Simulation summary

- CuHg2AlTe4 (copper mercury aluminum telluride) (Pmn2_1): r²SCAN+rVV10 flatness of the equilibrium crystal shape 1.127, area fraction of the dominant facet family in the Wulff shape 45 %, weighted surface energy of the Wulff shape 0.32 J/m^2, 5 nm particle formation energy -0.190 eV atom⁻¹
- Sr8CdMn3Ge8O4S24 (I-4): HSE06 computed band gap in the presence of spin-orbit coupling 3.37 eV
- PoO2 (Fm-3m), compare: elements: RPBE V_RPBE 14.23 Å3/atom, E_form (GGA-RPBE) -0.773 eV atom⁻¹ [expt.: volume 14.93 Å³/atom (diffraction), formation enthalpy -60 kcal/mol (298 K)]
- Mn3Al2B2 (manganese aluminum boride) (Cmmm), non-spin-polarized: r²SCAN bulk elastic modulus 228 GPa